Crystal  Space group  Case  Theory  Result  measured
potassium lanthanum tin oxide KLaSn₂O₆  P4/mmm  +0.8% equibiaxial strain in (001)  r²SCAN  volume 13.6 Å³/atom  -
lanthanum scandium oxide LaScO₃  P3m1  P = 4.5 GPa  PBEsol  volume 13.1 Å³/atom  LaScO3 (Pnma) at ambient pressure: volume = 13.31 Å³/atom (diffraction)
cerium strontium lead oxide Ce₂SrPbO₆  R3  -2% equibiaxial strain in (112̄0)  PBEsol  lattice constant c 14.72 Å; density 7.069 g/cm³; mean distance to the nearest neighbour 2.270 Å; shortest distance from Ce to its first shell of neighbours 2.187 Å; longest distance from Ce to its first shell of neighbours 2.285 Å; strain normal to the (11-20) plane 1.887 %  -
vanadium rhenium sulfide VReS₄  -  2D sheet  r²SCAN  electron affinity 4.61 eV  -
titanium ruthenium oxide TiRuO₃  R3c  P = 5 GPa  LDA  calculated band gap 0.40 eV  -
Ge₄PbSi₂Sn  Fmm2  -4.5% equibiaxial strain in (001)  GFN1-xTB (tight binding)  energy relative to the unstrained cell 29.49 meV/atom; mean in-plane stress, positive in tension -3.953 GPa  -
ordered ZrS₁.₅Se₀.₅  P3m1  -  HSE06@PBE  calculated smallest direct gap 2.101 eV  -
TaTiRe₂ intermetallic  P2/m  -  PBE  volume 15.8 Å³/atom  -
cubic CsI₃Pb  -  -  LAK  calculated band gap 1.79 eV  -
InGaN2  P3m1  -1% uniaxial strain along [11-20]  PBEsol  calculated band gap 0.27 eV  In0.5Ga0.5N (alloy, wurtzite, P63mc): band gap = 1.75 eV (film, 295 K, optical absorption)
In2PSb  P3m1  -  revTPSS  energy of formation -0.04 eV/atom  -
AuAlGa intermetallic  F4̄3m  -  MACE-MPA-0 (machine-learned potential)  volume 19.0 Å³/atom  -
Hg2SeTe  P-4m2  -  PBEsol  energy of formation -0.16 eV/atom  -
KNaBiNbO6  Pmmm  -  PBE  lowest optical phonon at the zone centre (negative if imaginary) -250.5 cm⁻¹  -
GeSc₂Se₂Te₂  Imm2  P = 4 GPa  PBE  lattice constant a 5.530 Å; lattice constant b 5.687 Å; lattice constant c 11.08 Å; density 5.488 g/cm³; mean distance to the nearest neighbour 2.682 Å; shortest distance from Ge to its first shell of neighbours 2.593 Å  -
rock-salt AlN  -  P = 1.5 GPa  PBE  mean electron mass 0.41 m_e  -